## ScCuIn (P31m), neutral Cu vacancy (next to 6 In and 3 Sc), 27-atom cell, from the pure elements
PET-MAD-S 1.6 (machine-learned potential) results
defect formation energy: 0.1 eV

## tetragonal silver aluminum selenide (P-4m2)
optB86b-vdW results
theoretical widest band gap in the vicinity of the Fermi level: 0.746 eV
theoretical E_gap (HOMO-LUMO): 0.746 eV
observed: AgAlSe2 (I-42d): band gap 2.55 eV

## tetragonal As2GaNi7 (I4/mmm)
HSE06 results
theoretical energy gap: 0.0 eV

## CaTaPd6 (P4/mmm), neutral Ta vacancy, 32-atom cell, from the pure elements
PBEsol results
remark: doubtful
defect formation energy: 4.2 eV

## tetragonal In3S4 (I41/amd), Pb-for-In substitution (Pb_In) (6-fold site), 1/12 substitution
HSE06 results
N(E) within ~0.4 eV of EF: 0.220 states/eV per atom

## tetragonal AuFePd2 (P4/mmm), (110) surface, 3.9 Å thick
PET-OMat-S (machine-learned potential) results
γ_surf: 1.5 J/m²

## 1T-palladium diselenide, Pt-for-Pd substitution (Pt_Pd), 1/9 substitution
r2SCAN+rVV10 results
N(E) within ~0.4 eV of EF: 0.356 states/eV per atom

## monoclinic Fe2NiPd3 (C2/m), (100) surface, 11.8 Å thick
PBEsol results
E_vac − EF: 4.4 eV

## hexagonal BaCuSi (P-6m2), (11-20) surface, 6.2 Å thick
r2SCAN results
γ_surf: 0.8 J/m²

## CoPtNi2Al4 (P4mm), (110) surface, 10.2 Å film
r2SCAN results
total magnetic moment per atom: 0.1 μB/atom

## hexagonal C2InNb4Ni (P-6m2)
PBEsol results
N(E) within ~0.4 eV of EF: 0.500 states/eV per atom

## rhombohedral Cl6CsI (R-3m), (11-20) surface, 15.0 Å thick
PBEsol results
electron affinity χ: 5.1 eV

## Ni5As (C2/m)
r2SCAN results
N(E) within ~0.4 eV of EF: 1.231 states/eV per atom

## cubic Ba2H6Os (Fm-3m), (111) surface, 18.4 Å thick
HSE06 results
electron affinity χ: 0.8 eV

## monoclinic aluminum vanadate (C2/m), (001) surface, 6.0 Å thick
PET-MAD-S 1.6 (machine-learned potential) results
γ_surf: 0.5 J/m²

## rhombohedral Ag3Ca4Rh (R-3m)
OFR2 results
N(E) within ~0.4 eV of EF: 0.494 states/eV per atom

## rhombohedral Cu9In2Zr (R-3m)
r2SCAN+SOC results
N(E) within ~0.4 eV of EF: 0.433 states/eV per atom

## Ca2MgAg3 (P-3m1), (10-10) surface, 13.0 Å film
vdW-DF2 results
E_vac − EF: 2.9 eV

## BaSrPtSi, (11-20) film, about 11 Å thick (on the ordered crystal's own axes), with K for the outermost Ba
HSE06 results
E_vac − EF: 2.6 eV

## trigonal Pb2SrTe3 (P-3m1), neutral Sr antisite on the Pb site (Sr_Pb), 24-atom supercell
r2SCANh results
theoretical widest band gap in the vicinity of the Fermi level: 2.126 eV
theoretical E_gap (HOMO-LUMO): 2.126 eV

## tetragonal Nb2O6SrTa2 (P4/mmm), Mo-for-Ta substitution (Mo_Ta), 1/6 substitution
r2SCAN results
N(E) within ~0.4 eV of EF: 0.190 states/eV per atom
DOS spin polarization near EF: -7.24 %
total spin moment ms of the cell: 1.061 μB
highest spin magnetic moment among all atomic sites: 0.756 μB

## tetragonal CCrHfN (P4/mmm), Ti-for-Hf substitution (Ti_Hf), 1/8 substitution
r2SCAN results
N(E) within ~0.4 eV of EF: 0.110 states/eV per atom
total spin moment ms of the cell: 0.000 μB
highest spin magnetic moment among all atomic sites: 2.477 μB

## monoclinic Cu2Ga7Y3 (C2/m), Al-for-Ga substitution (Al_Ga) (7-fold site), 1/21 substitution
HSE06 results
remark: doubtful: it includes the strain energy of another functional's geometry
energy of substitution: 0.0 eV

## Co20Al3B6 (Fm-3m)
LDA results
N(E) within ~0.4 eV of EF: 1.196 states/eV per atom
DOS spin polarization near EF: -36.98 %
highest spin magnetic moment among all atomic sites: 1.051 μB
observed: ordered moment 0.6 μB (for Co, thermomagnetic measurement)

## trigonal nickel diselenide (P-3m1), isolated sheet, layer count 1
rVV10 results
remark: doubtful: the gap is so narrow that the bands may be crossed or inverted
theoretical energy gap: 0.1 eV

## cubic Cr4HfTi (F-43m), neutral Hf antisite on the Ti site (Hf_Ti), 24-atom simulation cell, with respect to the elemental phases
r2SCAN results
defect formation energy: 0.1 eV

## monoclinic silicon (P21/m), (010) surface, 7.7-Å-thick slab passivated with hydrogen
PBEsol results
electron affinity χ: 3.2 eV

## TiSn2 (Fddd)
PBEsol results
volume: 22 Å3/atom

## rhombohedral CdGaSbTe (R3m)
r2SCAN results
E_form: -0.4 eV atom⁻¹

## trigonal Cu2Pd7 (P-31m), neutral Pd vacancy (V_Pd) (next to 6 Cu and 6 Pd), 27-atom supercell
r2SCAN results
average outward breathing displacement of the defect's nearest neighbours: -0.035 Å
maximum displacement of a host atom from its unrelaxed position: 0.092 Å

## orthorhombic CuSiZr (Pnma)
r2SCAN results
lattice constant a: 6.507 Å
b: 3.925 Å
unit-cell edge length c: 7.249 Å

## orthorhombic GeLa3Pd3 (Imm2), (010) surface, 6.5 Å thick
HSE06 results
E_vac − EF: 3.1 eV